First-principles data

CsKSe (P4/nmm) by HSE06 hybrid DFT → calculated minimum direct band gap 2.894 eV
Mg₃SSe₂ (Immm) by HSE06 hybrid DFT → calculated minimum direct band gap 2.906 eV
zinc telluride (P6₃mc), external pressure of 4 GPa by GW (G0W0@r2SCAN) → calculated minimum direct band gap 2.814 eV [measured: ZnTe (F-43m) at ambient pressure: band gap 2.26 eV]
In6GaP4As3 (R3m) by HSE06 hybrid DFT → calculated minimum direct band gap 0.802 eV
NaGeO₆I (P312) by sX-LDA → calculated minimum direct band gap 5.538 eV
Pb₇S₂SeTe₄ (R3m) by DFT (PBEsol) → calculated minimum direct band gap 0.427 eV
Ba₂LaSbO₆ (Fm3̄m) by r2SCAN+D3(BJ) → calculated minimum direct band gap 4.959 eV
wurtz-stannite Ag₂CdSiS₄, -1.2% (010) biaxial strain by r2SCAN+D3(BJ)+SOC → calculated minimum direct band gap 1.562 eV [measured: unstrained Ag2CdSiS4 (Pmn21): band gap 2.56 eV (powder, diffuse reflectance)]
MgBeZn₄S₆ (P3m1), cell parameters taken from MgBeZn₄Se₆ by r2SCAN meta-GGA → calculated minimum direct band gap 2.362 eV
C40 chromium disilicide, -1% (0001) biaxial strain by DFT-LDA → calculated minimum direct band gap 0.573 eV [measured: unstrained CrSi2 (P6222): smallest direct gap 0.67 eV (optical absorption)]
Cs₃AuCl₂ (I4/mmm) by DD-RSH-CAM → calculated minimum direct band gap 4.539 eV
YHBr₂ (P6₃/mmc) by GW (G0W0@HSE06) → calculated minimum direct band gap 5.740 eV